{"compound": "Al₂Cd", "system": "(100) slab, approximately 9 Å thick, {110} in cubic notation", "method": "DFT (PBE)", "lattice parameter a [Å]": 3.038, "lattice parameter b [Å]": 12.32, "avg. NN distance r_NN [Å]": 2.815, "height difference Δz between the highest and lowest atoms [Å]": 7.623}
{"compound": "HfZrN", "space_group": "No. 31", "system": "(100) slab, film thickness 4.9 Å", "method": "DFT-LDA", "density of states N(E) averaged over approximately E_F ± 0.2 eV [states/eV per atom]": 0.926}
{"compound": "GaAlAsSb", "space_group": "No. 160", "method": "PET-OMAD-S (machine-learned potential)", "bulk modulus B [GPa]": 54}
{"compound": "LaYO₃", "space_group": "No. 155", "method": "HSE06@PBE", "calculated minimum direct band gap [eV]": 5.953}
{"compound": "Sc₃TiN₄", "space_group": "No. 221", "method": "DFT (PBEsol)", "crystal density [g cm⁻³]": 4.663, "avg. NN distance r_NN [Å]": 2.199, "lattice parameter a [Å]": 4.397, "avg. distance from Ti to its 6 NNs [Å]": 2.199, "avg. distance from Sc to its 6 NNs [Å]": 2.199}
{"compound": "HfZrTi2O8", "space_group": "Cmm2", "system": "P substituting for O (site 2 of 4), 12.5% P", "method": "DFT (r2SCAN)", "net μ_spin per cell [Bohr magnetons]": 1, "maximum atom-resolved spin moment [Bohr magnetons]": 0.351}
{"compound": "NbMo3CN3", "space_group": "P3m1", "method": "DFT (PBEsol)", "lattice parameter a [Å]": 2.872, "lattice parameter c [Å]": 11.36}
{"compound": "Au₅Ag", "system": "(110) slab, ≈8-Å-thick layer, film plane {210} in the underlying cubic frame, outermost Au exchanged for Pd", "method": "DFT (r2SCAN)", "vacuum work function [eV]": 4.75}
{"compound": "Ti2O3", "space_group": "R-3c", "system": "(0001) surface, 11.5 Å film", "method": "PBEsol+D3(BJ)", "calculated band gap [eV]": 0.00, "experiment": "bulk Ti2O3 (corundum, R-3c): band gap = 0.2 eV (298 K)"}
{"compound": "alpha-MoSi2", "space_group": "I4/mmm", "method": "DFT (PBEsol)", "atomic volume [Å^3/atom]": 13.3, "experiment": "volume = 13.42 Å³/atom (diffraction)"}
{"compound": "FeSb₂", "space_group": "No. 58", "system": "(010) slab, film thickness 6.4 Å", "method": "DFT (PBE)", "remark": "doubtful", "calculated band gap [eV]": 0.00, "experiment": "bulk FeSb2 (marcasite, Pnnm): band gap = 0.03 eV (single crystal, electrical resistivity)"}
{"compound": "AgAl", "system": "(112̄0) slab, around 9 angstroms thick, outermost aluminum swapped out for tin", "method": "revPBE+D3", "calculated band gap [eV]": 0.00}
{"compound": "Ta3Fe", "space_group": "Fm-3m", "method": "DFT (PBE)", "density of states N(E) averaged over approximately E_F ± 0.4 eV [states/eV per atom]": 0.789}
{"compound": "MgCu", "space_group": "No. 99", "system": "(110) slab, film thickness 4.4 Å", "method": "DFT (PBEsol)", "surface formation energy [J m-2]": 1.01}
{"compound": "InGaSe2", "space_group": "R3m", "system": "sheet, 1 layer", "method": "PBE0@PBE", "calculated minimum direct band gap [eV]": 3.111}
{"compound": "Pt6Si3Ge", "space_group": "C2/m", "method": "PET-OMat-S (machine-learned potential)", "transverse elastic wave velocity in the polycrystal [km s⁻¹]": 2.144, "θ_D^el [K]": 287.3}
{"compound": "Ti", "space_group": "Fm-3m", "system": "Zn substituting for Ti, 1 in 27", "method": "DFT (PBE)", "lattice parameter a [Å]": 4.097, "doped-site bond distance d_avg, averaged over the 12 nearest neighbours [Å]": 2.915, "change in cell volume per atom [%]": -0.556}
{"compound": "CaZrCo₄Si₄", "space_group": "No. 12", "system": "(010) slab, film thickness 5.7 Å", "method": "DFT (r2SCAN)", "density of states N(E) averaged over approximately E_F ± 0.2 eV [states/eV per atom]": 0.683}
{"compound": "Mg4CdS5", "space_group": "I-4m2", "method": "PET-OMAD-S (machine-learned potential)", "atomic volume [Å^3/atom]": 23.0}
{"compound": "Ag3Cu3Sn2", "space_group": "Pm", "system": "Ni substituting for Ag (site 2 of 3), 8.33% Ni", "method": "DFT (PBEsol)", "lattice parameter a [Å]": 4.890, "lattice parameter b [Å]": 4.412, "lattice parameter c [Å]": 5.888, "doped-site bond distance d_avg, averaged over the 12 nearest neighbours [Å]": 2.818, "change in cell volume per atom [%]": -1.496}
{"compound": "ordered AlP₀.₄As₀.₆", "space_group": "No. 160", "system": "(112̄0) slab, film thickness 8.0 Å", "method": "rSCAN", "electron affinity [eV]": 4.30}
{"compound": "orthorhombic PtSi", "space_group": "No. 62", "system": "(001) slab, film thickness 8.9 Å", "method": "RPBE", "calculated band gap [eV]": 0.00, "experiment": "bulk PtSi (B31, Pnma): band gap = 0 eV (a metal, no gap)"}
{"compound": "corundum-type In2O3", "space_group": "R-3c", "system": "(0001) surface, 7.2 Å film", "method": "DFT (PBEsol)", "electron affinity [eV]": 5.17, "experiment": "In2O3 (Ia-3): electron affinity = 4.45 eV"}
{"compound": "NbMoO₄", "system": "nanosheet", "method": "hybrid DFT (HSE06)", "remark": "doubtful: this k-mesh is coarse for a metal", "vacuum work function [eV]": 7.75}